DFT results

- InN, (110) film, about 11 Å thick: PBE VBM depth below vacuum 5.2 eV
- zinc-blende GaAs(110) slab (F-43m), thickness t = 10.1 Å: RPBE VBM depth below vacuum 4.8 eV; vs experiment: ionisation energy 5.47 eV ((110) face)
- InSc2N3, (10-10) slab, approximately 11 Å thick, {211} in cubic notation: PBE+rVV10L VBM depth below vacuum 3.8 eV
- TiGeO4(001) slab (I41/a), thickness t = 10.2 Å: HSE06 VBM depth below vacuum 8.3 eV
- CuPt-ordered InGaAs2(11-20) slab, thickness t = 6.2 Å: PBE VBM depth below vacuum 4.8 eV
- BiTeI (P3m1), two-dimensional (2D) nanosheet, number of layers: 3: HSE06@PBE (remark: doubtful) VBM depth below vacuum 5.1 eV
- InTaS2Se2 (Pm), two-dimensional (2D) nanosheet, number of layers: 2: HSE06 (remark: doubtful) VBM depth below vacuum 6.0 eV
- CdZnSSe(010) slab (Pmc21), thickness t = 14.1 Å: r²SCAN VBM depth below vacuum 5.9 eV
- baddeleyite-type TaNO(001) slab, thickness t = 5.1 Å: HSE06@PBE VBM depth below vacuum 7.6 eV
- GaAl2P2N (Imm2), (100) surface, 7.2 Å film: AM05 VBM depth below vacuum 5.0 eV
- NaBiSSe (Pmn21), (100) surface, 4.2 Å film: PBE0@PBE VBM depth below vacuum 5.2 eV
- GaAlAs2(010) slab (Cm), thickness t = 6.0 Å: HSE06@PBE VBM depth below vacuum 5.6 eV
- CdZnSeTe(11-20) slab (P3m1), thickness t = 4.3 Å: PBEsol VBM depth below vacuum 5.8 eV
- GaAlP2 (Pmc21), (010) surface, 13.3 Å film: r²SCAN VBM depth below vacuum 5.6 eV
- W3Se4S2, two-dimensional (2D) nanosheet: PBE VBM depth below vacuum 5.3 eV
- Pb4SnS3Te2(010) slab (I4mm), thickness t = 12.5 Å: PBE VBM depth below vacuum 4.0 eV
- GeSiO4(110) slab (C2221), thickness t = 5.0 Å: PBEsol VBM depth below vacuum 8.5 eV
- Ga2AlAs3 (Imm2), (010) surface, 12.2 Å film: PBE+D3 VBM depth below vacuum 5.1 eV
- Ga3AsSb2(100) slab (Imm2), thickness t = 8.4 Å: RPBE VBM depth below vacuum 4.6 eV
- HfO2 (Pca21), (010) surface, 5.1 Å film: HSE06@PBE VBM depth below vacuum 8.4 eV
- CaC2-I(110) slab, thickness t = 13.5 Å: LAK VBM depth below vacuum 5.2 eV
- InGaAl2N4(010) slab (Cm), thickness t = 8.1 Å: r²SCAN VBM depth below vacuum 5.6 eV
- diamond cubic Si(110) slab, H-passivated thin film, t = 9.6 Å: LDA VBM depth below vacuum 4.8 eV
- MgZnSe2(10-10) slab (P63mc), thickness t = 10.8 Å: PBE VBM depth below vacuum 5.8 eV